Calculated properties

According to hybrid DFT (HSE06), a (110)-oriented NbRh surface in Pmma (film 6.5 angstroms in thickness) (remark: doubtful: it includes the strain energy of another functional's geometry) has a surface energy of 2.66 J/m².
At the hybrid DFT (HSE06) level, substitutional Ir on the Cd site in wurtzite cadmium(II) telluride in P6<sub>3</sub>mc (on 1 of 18 sublattice sites) (remark: doubtful: the step to a band edge, which was taken from another method's bands, may not hold here) shows a calculated widest gap near the Fermi level of 0.971 eV and a calculated gap between filled and empty levels of 0.971 eV. As measured, CdTe (P63mc) has a band gap of 1.47 eV (film, UV-Vis absorption).
According to MACE-MPA-0 (machine-learned potential), a (001)-oriented TiNb<sub>10</sub> surface in C2/m (film 6.2 angstroms in thickness) has a surface energy of 2.41 J/m².
According to rVV10, Hf3Ti2S10 in C2/m has a volume of 21.5 Å³ per atom.
At the DFT (r2SCAN) level, substitutional Ir on the Cr site in L12 CrPt<sub>3</sub> (on 1 of 8 sublattice sites) (remark: doubtful) shows a density of states within about 0.4 eV of the Fermi level of 1.182 states/eV per atom, a spin polarisation near the Fermi level of 37.45 %, a net spin moment of the cell of 20.2 μB and a largest spin moment on one atom of 3.296 μB.
At the DFT (r2SCAN) level, the (11-20) surface of GaGeSb in R-3m (8.4 Å film) shows a work function of 4.63 eV.
According to HSE06+D3, ScSb<sub>5</sub>Se<sub>3</sub>Te<sub>6</sub> in Cm has a lattice constant a of 21.65 Å, a lattice constant b of 4.134 Å, a lattice constant c of 11.20 Å, a density of 6.066 g/cm³, a mean distance to the nearest neighbour of 2.870 Å and a β of the conventional cell of 115.3 °.
At the DFT (r2SCAN) level, Ba<sub>2</sub>Au<sub>5</sub>Sb<sub>2</sub>As in P-4m2 shows a volume of 26.2 Å³ per atom.
At the DFT (r2SCAN) level, a neutral In monovacancy (4-fold site) in Ba<sub>2</sub>AgIn<sub>3</sub>Sn<sub>4</sub> in P-4m2 (calculated in a cell of 30 atoms) shows a density of states within about 0.4 eV of the Fermi level of 0.334 states/eV per atom.
At the PET-OMat-S (machine-learned potential) level, Zr<sub>6</sub>Ga<sub>2</sub>P in P-62m shows a volume of 20.0 Å³ per atom.
According to hybrid DFT (HSE06), a neutral Ir vacancy (next to 12 Ir) in Ir2Rh in P4/mmm (54-atom cell) has a density of states within about 0.4 eV of the Fermi level of 0.818 states/eV per atom.
At the SevenNet-l3i5 (machine-learned potential) level, a neutral Al-on-Mn antisite defect in Mn<sub>2</sub>AgAl<sub>3</sub> in P4/mmm (24-atom supercell, referenced to the pure elements) shows a formation energy of 0.32 eV.
According to DFT (r2SCAN), Cd substituting for Na in NaAgF2 in P63/mmc (1 in 8) has a calculated widest gap near the Fermi level of 1.636 eV and a calculated gap between filled and empty levels of 0.000 eV.
According to DFT (r2SCAN), a (100)-oriented BaIr<sub>4</sub>In<sub>6</sub> surface in I-42m (film 10.5 angstroms in thickness) has a surface energy of 1.35 J/m².
According to DFT (r2SCAN), the (010) surface of LaPdCuSn2 in P21/m (6.7 Å film) has a density of states within about 0.2 eV of the Fermi level of 0.711 states/eV per atom.
At the r²SCAN+rVV10+SOC level, a (010)-oriented β-silver gallate surface (film 3.5 angstroms in thickness) shows an ionization potential of 6.23 eV.
According to DFT (LDA), Al substituting for Sn (site 1 of 2) in ZrSn3Se8 in P2/m (1 in 9) has a density of states within about 0.4 eV of the Fermi level of 0.405 states/eV per atom.
At the DFT-PBEsol level, Co<sub>2</sub>NiAg in I4/mmm shows a density of states within about 0.4 eV of the Fermi level of 1.284 states/eV per atom, a spin polarisation near the Fermi level of -74.22 % and a largest spin moment on one atom of 1.745 μB.
At the DFT-PBEsol level, Pt<sub>4</sub>Pd<sub>4</sub>Zn in I4/mmm shows a bulk modulus of 232 GPa.
At the r²SCAN+rVV10 level, substitutional Pb on the In site (site 1 of 2) in In<sub>3</sub>Ga<sub>2</sub>P<sub>2</sub>Sb<sub>3</sub> in C2 (on 1 of 9 sublattice sites) shows a calculated widest gap near the Fermi level of 0.338 eV and a calculated gap between filled and empty levels of 0.000 eV.
At the DFT (r2SCAN) level, the (100) surface of ThCr2Si2-type HoFe2Si2 in I4/mmm (3.9 Å film) (remark: doubtful: the cell isn't fully relaxed) shows a density of states within about 0.2 eV of the Fermi level of 0.878 states/eV per atom, a spin polarisation near the Fermi level of -39.46 % and a largest spin moment on one atom of 3.775 μB.
According to hybrid DFT (HSE06), AlSiO<sub>3</sub> in P-31m has a shear modulus (Hill average) of 97.56 GPa, a Young's modulus (Hill average) of 245.2 GPa, an elastic constant C11 of 387.1 GPa, an elastic constant C12 of 102.1 GPa, an elastic constant C13 of 76.30 GPa and an elastic constant C33 of 259.2 GPa.
At the DFT (r2SCAN) level, Hg2Al3GaSe4Te4 in C2 shows a hole mass (harmonic mean over directions) of 0.318 m_e and an energy of mixing from HgGa2Se2Te2 and HgAl2Se2Te2 in the C2 structure of 0.512 meV/atom.
At the rVV10 level, a 2D form of InSbTe<sub>3</sub> in Pnma (3L) shows a hole mass (harmonic mean over directions) of 0.314 m_e.
According to SG4, a sheet of Nb2Sn3S7Se3 in Cm (1 layer) has an electron affinity of 5.37 eV.
According to DFT (LDA), Cu<sub>3</sub>AsS<sub>4</sub> in P-43m has a density of states within about 0.4 eV of the Fermi level of 0.385 states/eV per atom.
According to DFT-PBEsol, a neutral Zn interstitial in Ba<sub>2</sub>Pt<sub>3</sub>Zn<sub>6</sub> in P31m (33-atom supercell, referenced to the pure elements) has a formation energy of -0.07 eV.
According to r²SCAN+SOC, a (11-20)-oriented SrLaPt<sub>2</sub>As<sub>2</sub> surface in P-3m1 (film 4.3 angstroms in thickness) has a density of states within about 0.2 eV of the Fermi level of 0.307 states/eV per atom.
According to DFT (r2SCAN), the (010) surface of BaCuBiSe3 in P21/m (8.3 Å film) has an electron affinity of 3.18 eV.
At the hybrid DFT (HSE06) level, Nb substituting for Ti in TiMo5Pt2 in P-4m2 (1 in 4) shows a density of states within about 0.4 eV of the Fermi level of 0.745 states/eV per atom.
According to DFT-PBEsol, Nb2Ir3Co3 in Amm2 has a net magnetic moment of 0.03 μB per atom.
At the HSE12 level, KCd2Zn2As3 in R-3m shows a mean electron effective mass of 0.07 electron masses.